r²SCAN gives Cd₆S₃Se₂Te in R3m, #160 a volume of 28.0 Å³ per atom.
GGA-PBEsol predicts that Al2Ge2Se3S in Fmm2 has a volume of 21.9 Å³ per atom.
MACE-MPA-0 (machine-learned potential) predicts that La₂PdZnAs₂O₂ in P4̄m2, #115 ((110) plane strained biaxially by +1.6%) has a volume of 18.8 Å³ per atom.
GFN1-xTB (tight binding) predicts that Ge₃Si₅ in R3m, #160 has a volume of 22.8 Å³ per atom.
GGA-PBEsol gives CdHg₂BeTe₄ in I4̄, #82 a volume of 30.7 Å³ per atom.
r2SCAN+SOC predicts that VRh in P2/m, #10 ((001) plane strained biaxially by -1%) has a volume of 13.2 Å³ per atom. Measurements on unstrained VRh (P4/mmm) find a volume of 13.58 Å³/atom (diffraction).
GGA-PBEsol predicts that Sn₂Si₂CGe₃ in Amm2, #38 (at a pressure of 8 GPa) has a volume of 19.5 Å³ per atom.
WC predicts that Li2InAlSe4 in I-4 has a volume of 24.7 Å³ per atom.
r²SCAN predicts that M'-YTaO4 in P2/c (-1% biaxial strain in the (010) plane) has a volume of 12.1 Å³ per atom. Experimentally, unstrained YTaO4 (P2/c) has a volume of 12.22 Å³/atom (diffraction).
OFR2 gives ZnNbF₆ in P312, #149 a volume of 12.6 Å³ per atom.
optB88-vdW gives Cd₂Hg₂SeS₂Te in Pm, #6 (uniaxially strained by +2% along [010]) a volume of 30.3 Å³ per atom.
optB88-vdW predicts that SrAgPt₂Sn in I4̄m2, #119 has a volume of 22.5 Å³ per atom.
HSE gives HfZr₂NbN₄ in P3m1, #156 a volume of 11.4 Å³ per atom.
PET-MAD-S 1.6 (machine-learned potential) gives V2W in P-3m1 a volume of 14.4 Å³ per atom.
PBEsol+D3(BJ) gives MgZnS₂ in P3m1, #156 (at a pressure of 4 GPa) a volume of 19.3 Å³ per atom.
PET-OMat-S (machine-learned potential) gives Ca2Sn4Se5S in Cmmm a volume of 27.2 Å³ per atom.
GGA-PBEsol gives BaHOI in P63mc (at 1.5 GPa) a volume of 24.2 Å³ per atom.
HSE predicts that In₃GaAlAs₂Sb₃ in Cm, #8 has a volume of 29.8 Å³ per atom.
HSE predicts that GdCuO2 in P63/mmc (-2% biaxial strain in the (0001) plane) has a volume of 15.7 Å³ per atom.
r2SCAN+D4 gives Al₃NP₂ in P6₃mc, #186 a volume of 16.7 Å³ per atom.
GFN1-xTB (tight binding) predicts that SnSi₃Ge₄ in P3m1, #156 has a volume of 24.2 Å³ per atom.
AM05 gives InGaNBi in P3m1 a volume of 22.6 Å³ per atom.
GGA-PBEsol gives AlBiTe₂ in C2/c, #15 a volume of 30.2 Å³ per atom.
r²SCAN predicts that Hf₂Zn₃Ga in Pmm2, #25 has a volume of 16.5 Å³ per atom.
vdW-DF3-opt1 predicts that CdPbSeTe in P3m1, #156 has a volume of 33.1 Å³ per atom.
CHGNet 0.3.0 (machine-learned potential) predicts that Ta2Li in P21/m (at 10 GPa) (remark: doubtful: it relaxed to a cell whose proportions differ from the given one's by over 8%) has a volume of 16.1 Å³ per atom.
r²SCAN predicts that AgNiIn₃ in P3m1, #156 has a volume of 19.8 Å³ per atom.
r²SCAN predicts that YAu in Cmcm, #63 has a volume of 23.8 Å³ per atom. In the lab, YAu (Pm-3m) shows a volume of 22.54 Å³/atom (diffraction).
GGA-PBEsol predicts that WAl in P4/nmm, #129 has a volume of 15.2 Å³ per atom.
vdW-DF3-opt1 predicts that V₃TiC₄ in Cmmm, #65 has a volume of 9.1 Å³ per atom.
Stillinger-Weber (force field) gives cubic cadmium monosulfide in F4̄3m, #216 (uniaxially strained by +1.5% along [111]) a volume of 25.1 Å³ per atom. As measured, unstrained CdS (F-43m) has a volume of 24.81 Å³/atom (diffraction).
GGA-PBEsol gives MgHg4Se2Te3 in R3m a volume of 32.0 Å³ per atom.